Simulation summary

| formula | case | theory | V/N [Å^3/atom] | measured |
|---|---|---|---|---|
| 3C-SiC | uniaxial [001] strain of -1% | PET-OMAD-S (machine-learned potential) | 10.3 | unstrained SiC (F-43m): volume 10.35 Å³/atom (diffraction) |